Cu5VNb4 [P4/mmm]; SevenNet-l3i5 (machine-learned potential); C44: 102.0 GPa; Poisson's ratio νH in the Hill approximation: 0.371; longitudinal sound velocity vl (polycrystalline): 5.120 km/s; speed of sound (shear waves, polycrystal): 2.318 km/s; Debye temperature from elastic wave velocities: 318.6 K
cubic spinel Ga2ZnO4; SCAN; electron band mass: 0.25 mₑ
Mg4KPAs2 [P4/mmm], pressurized to 2 GPa; DFT (r2SCAN) (remark: doubtful); electron band mass: 0.39 mₑ
ZnNbF6 [Fm-3m]; PET-MAD-S 1.6 (machine-learned potential); VRH shear modulus G: 28.65 GPa; isotropic Young's modulus in the Voigt–Reuss–Hill (VRH) scheme: 77.56 GPa; C11: 191.2 GPa; C12: 36.79 GPa; C44: 12.56 GPa; Poisson's ratio νH in the Hill approximation: 0.354
wolframite-type TaGaO4, +2% biaxial strain in (010), no Poisson relaxation; DFT (PBEsol) (remark: doubtful: two programs disagree under PBEsol); total energy per atom referenced to zero strain: 12.65 meV/atom
Ga2In [I4/mmm]; vdW-DF3-opt1; computed E_gap: 0.0 eV
Hg3SeTe2 [Cm], Imm2 atomic arrangement; PET-MAD-S 1.6+D3(BJ) (machine-learned potential); V/N: 33 Å^3/atom
CuTiN2 [Pnma]; SG4; electronic density of states near the Fermi level (within about 0.4 eV): 0.292 states/eV per atom
Co3WMn [Cc], lattice parameters set to TaWCo3 values; DFT (PBEsol); magnetic moment per atom: 0.5 μ_B/atom
cubic CsPbCl3 [Pm-3m]; DFT (PBEsol); V/N: 35 Å^3/atom [experiment: volume = 35.22 Å³/atom (diffraction)]
LiNiO2 [I41/amd]; DFT (PBEsol); electronic density of states near the Fermi level (within about 0.2 eV): 0.305 states/eV per atom
ScSr4Ba [Amm2]; DFT (r2SCAN); electronic density of states near the Fermi level (within about 0.2 eV): 2.012 states/eV per atom
KMgBiI6 [P312]; PBEsol+D3(BJ); hole conductivity effective mass (directional harmonic mean): 2.481 mₑ
Mg3MoO6 [C2/m]; hybrid DFT (HSE06); mean distance between the Mg site and its first-shell neighbors: 2.094 angstrom
PbN3Br [P2_1/m], lattice parameters set to PbN3Cl values; DFT (r2SCAN); strong-absorption edge at α = 10 × 10⁴ cm⁻¹: 3.332 eV; optical reflectivity at a wavelength of 589 nm: 20.64 %; n at 589 nm: 2.665; imaginary part of the refractive index at 589 nm: 0.000; n at 193 nm: 1.804; imaginary part of the refractive index at 193 nm: 1.825
NS2 [P4_2nm]; r2SCAN+D3(BJ); unit cell dimension a: 11.14 angstrom; unit cell dimension c: 3.748 angstrom; theoretical density: 2.233 g cm⁻³; average nearest-neighbor distance ⟨dNN⟩: 1.675 angstrom; smallest first-neighbour distance of nitrogen: 1.563 angstrom; longest N bond length in the first coordination shell: 1.648 angstrom [experiment: a = 11.25, c = 3.836 Å (single crystal, single-crystal X-ray diffraction); NS2 (phase not stated): density = 2.21 g/cm³]
C24H20ClNO2Te2 [P-1]; HSE06+D3(BJ); V/N: 11 Å^3/atom
WMo3S4Te4 [P-6m2]; r2SCAN+D3(BJ); unit cell dimension a: 3.334 angstrom; unit cell dimension c: 26.56 angstrom; theoretical density: 7.211 g cm⁻³; average nearest-neighbor distance ⟨dNN⟩: 2.566 angstrom; smallest first-neighbour distance of molybdenum: 2.442 angstrom; longest Mo bond length in the first coordination shell: 2.689 angstrom
HfPbSiO5 [C2/c]; hybrid DFT (HSE06); computed direct gap Eg,dir: 4.889 eV; hole conductivity effective mass (directional harmonic mean): 1.123 mₑ
Pb2Ir [Fm-3m]; MACE-MPA-0 (machine-learned potential); longitudinal sound velocity vl (polycrystalline): 3.034 km/s; speed of sound (shear waves, polycrystal): 1.459 km/s; Debye temperature from elastic wave velocities: 166.8 K
Al3Ir7 [C2/m], (010) in-plane biaxial strain of +2%; DFT (r2SCAN) (remark: doubtful: two programs disagree under PBEsol); half-trace of the in-plane stress tensor (compression negative): 7.268 GPa
Ga6InP4Sb3 [Cm], +1.5% [010] uniaxial strain; DFT (r2SCAN); unit cell dimension a: 13.64 angstrom; b: 4.152 angstrom; unit cell dimension c: 12.18 angstrom; theoretical density: 4.942 g cm⁻³; average nearest-neighbor distance ⟨dNN⟩: 2.438 angstrom; smallest first-neighbour distance of phosphorus: 2.352 angstrom
RuZr2Si3 [P6_3/mmc]; DFT-LDA (remark: doubtful: it includes the strain energy of another functional's geometry); heat of formation: -0.8 eV atom⁻¹
In6N2P3Sb [Pm], (010) in-plane biaxial strain of +1%; DFT (r2SCAN); longest Sb bond length in the first coordination shell: 2.790 angstrom; relative change in the (010) interplanar spacing: -0.876 %
Sc3CP [Cmcm]; DFT (PBEsol); lowest Γ-point phonon frequency excluding acoustic modes (imaginary reported as negative): 135.5 cm^-1
In2Pu [P6/mmm]; DFT (r2SCAN) (remark: not the ground state; doubtful: it relaxed to a cell whose proportions differ from the given one's by over 8%); V/N: 26 Å^3/atom
In3Lu [Pm-3m]; DFT (r2SCAN); V/N: 24 Å^3/atom [experiment: volume = 23.59 Å³/atom (diffraction)]
In3Ag13 [Amm2], +1% [100] uniaxial strain; DFT (r2SCAN); V/N: 18 Å^3/atom
Al2AgLiSe4 [I-4]; r2SCAN+D3(BJ); computed direct gap Eg,dir: 2.786 eV
NiFe5Mn2 [P4mm]; MGGAC; electronic density of states near the Fermi level (within about 0.2 eV): 0.703 states/eV per atom; near-EF spin polarization: -16.81 %; maximum atom-resolved spin moment: 3.329 Bohr magnetons
TiCaSeO6 [P-31m]; MGGAC; magnetic moment per atom: 0.1 μ_B/atom
Pd7Cu [I4/mmm]; SevenNet-l3i5 (machine-learned potential); compression modulus: 158 GPa